Computed values

compound	symmetry	case	theory	volume [Å3/atom]	experimental value
orthorhombic MoWC2	Pmm2, orthorhombic	-	SevenNet-l3i5 (machine-learned potential)	10.6	-
CdZnSe2	P-4m2	-	MACE-MPA-0 (machine-learned potential)	26.8	-
tetragonal Co9NbTaTi	P4mm, tetragonal	-	PBE	11.8	-
orthorhombic Zr2LaKO6	Amm2, orthorhombic	-	SevenNet-0 (machine-learned potential)	14.8	-
monoclinic Bi2STe2	Cm, monoclinic	-	r2SCAN+D3(BJ)	32.2	Bi2STe2 (R-3m): volume = 32.29 Å³/atom (diffraction)
FeCo2NiB2	Cm	-	PBEsol	8.5	-
griceite (LiF)	-	-	PBEsol	8.0	volume = 8.17 Å³/atom (diffraction)
orthorhombic WV2CN2	Amm2, orthorhombic	+3% biaxial strain in the (001) plane	PET-OMat-S (machine-learned potential)	9.8	-